{"formula": "BSb", "sg": "F-43m", "case": "on the r2SCAN structure", "xc": "G₀W₀@PBE", "theoretical energy gap [eV]": 1.21}
{"formula": "TlBiS2", "sg": "R-3m", "case": "on the r2SCAN+rVV10 structure", "xc": "LC-ωPBE", "theoretical energy gap [eV]": 4.72, "lab value": "band gap 0.4 eV"}
{"formula": "CsCdInTe₃", "sg": "C2/c, No. 15", "case": "geometry from r2SCAN plus rVV10 nonlocal correlation", "xc": "G₀W₀@HSE06", "theoretical energy gap [eV]": 2.72, "lab value": "band gap 1.78 eV (monoclinic)"}
{"formula": "Ba3V4O13", "sg": "C2/c", "xc": "r2SCANh", "theoretical energy gap [eV]": 4.33}
{"formula": "Na2WO4", "sg": "Fd-3m", "xc": "PBE", "theoretical energy gap [eV]": 4.96}
{"formula": "Hg3AsS4Cl", "sg": "P63mc", "xc": "r2SCAN-L", "theoretical energy gap [eV]": 1.54, "lab value": "optical gap 2.41 eV (taken as an indirect gap, at room temperature, from a Tauc plot of absorption, on a single crystal)"}
{"formula": "orthorhombic potassium perchlorate", "xc": "r2SCAN0", "theoretical energy gap [eV]": 9.46, "lab value": "band gap 6.0 eV (approximate value)"}
{"formula": "olivine magnesium orthosilicate", "xc": "revTPSS", "theoretical energy gap [eV]": 4.84, "lab value": "optical gap 7.5 eV (forsterite, single crystal, onset of absorption, possibly excitonic, band gap may be higher, optical transmission)"}
{"formula": "CdP4", "sg": "P21/c", "case": "on the r2SCAN structure", "xc": "PBE0", "theoretical energy gap [eV]": 1.67, "lab value": "band gap 1.15 eV (monoclinic, polycrystal, thermal gap from electrical measurements, resistivity and Hall constant)"}
{"formula": "cristobalite-type boron phosphate", "case": "geometry optimized with r2SCAN", "xc": "PBE0", "theoretical energy gap [eV]": 10.29}
{"formula": "B2 thallium chloride", "xc": "HSE06+D3", "remark": "D3 may have made this false", "theoretical energy gap [eV]": 2.73, "lab value": "band gap 3.22 eV (indirect)"}
{"formula": "pyrophanite (MnTiO3)", "sg": "R-3", "xc": "r2SCAN0", "theoretical energy gap [eV]": 4.86}
{"formula": "fluorite-type SrCl2", "sg": "Fm-3m", "xc": "HSE06", "theoretical energy gap [eV]": 6.56, "lab value": "band gap 7.5 eV"}
{"formula": "NaInTe₂", "sg": "I4/mcm, No. 140", "case": "geometry from r2SCAN plus rVV10 nonlocal correlation", "xc": "QSGW", "theoretical energy gap [eV]": 1.97}
{"formula": "α-MoO3", "sg": "Pnma", "case": "on the r2SCAN+rVV10 structure", "xc": "HSE06", "remark": "it relaxed far from the starting structure", "theoretical energy gap [eV]": 3.28, "lab value": "band gap 3.0 eV (orthorhombic layered)"}
{"formula": "YbFe₂O₄", "sg": "R3̄m, No. 166", "xc": "r2SCAN+D3", "theoretical energy gap [eV]": 0.00, "lab value": "YbFe2O4 (R-3m): optical gap 0.1 eV (approximate, linear extrapolation of absorption coefficient, ~50 nm film on YSZ (111), optical absorption edge extrapolation)"}